{"formula": "Ti₄C₃Si MAX phase", "xc": "r2SCAN+SOC", "remark": "doubtful", "density of states within about 0.4 eV of the Fermi level [states/eV per atom]": 0.244}
{"formula": "fcc Co", "case": "FM spin arrangement", "experiment": "Co (cubic close-packed (fcc), nanocrystalline, Fm-3m): ordered moment 1.8 μB (film, 21.6 nm, for Co, 300 K, SQUID magnetometry)", "xc": "LDA", "density of states within about 0.4 eV of the Fermi level [states/eV per atom]": 1.305, "spin polarisation near the Fermi level [%]": -37.76, "largest spin moment on one atom [μB]": 1.565}
{"formula": "HfNbN₂", "sg": "#51", "xc": "PW91", "density of states within about 0.4 eV of the Fermi level [states/eV per atom]": 0.403}
{"formula": "PbSi5C5Sn", "sg": "Cm", "xc": "r2SCAN", "density of states within about 0.4 eV of the Fermi level [states/eV per atom]": 0.154}